Simulation summary

compound  symmetry  case  functional  remark  V/N [A^3/atom]  experimental value
YSi2  P6/mmm  -  r²SCAN  -  19.1  volume 17.71 Å³/atom (diffraction)
FeSi  Fm-3m  -  PET-OMat-S (machine-learned potential)  not the ground state  12.8  -
magnesite (magnesium carbonate)  R-3c, No. 167  -  r2SCAN+rVV10  -  9.2  volume 9.29 Å³/atom (diffraction)
AlGaN2  P3m1, No. 156  under 3 GPa pressure  MACE-MPA-0 (machine-learned potential)  -  11.0  -
Ni4Pt3  C2/m, No. 12  non-spin-polarized  GGA-PBEsol  -  12.5  -
rhombohedral Sb  R-3m  -1% biaxial strain in the (0001) plane  PBE+D3(BJ)  -  29.5  unstrained Sb (R-3m): volume 29.96 Å³/atom (4 K, diffraction)
CGePbS  P3m1, No. 156  biaxial ε∥ = -1.5%, (0001) plane  PBE+D3(BJ)  -  19.6  -
CsLuS2  R-3m, No. 166  -  GGA-PBE  -  28.3  -
Cr2SeTe  Amm2, No. 38  biaxial ε∥ = -0.75%, (100) plane  GGA-PBEsol  -  19.2  -
NbRe3S4Se4  P3m1, No. 156  -  PBE+D3(BJ)  -  18.1  -
SnSi2Ge3  Cc  -  MACE-MPA-0 (machine-learned potential)  -  23.9  -
silica  Pna21, No. 33  +2.4% uniaxial strain parallel to [010]  non-SCC DFTB (tight binding)  -  14.3  unstrained SiO2 (P3121): volume 12.56 Å³/atom (diffraction)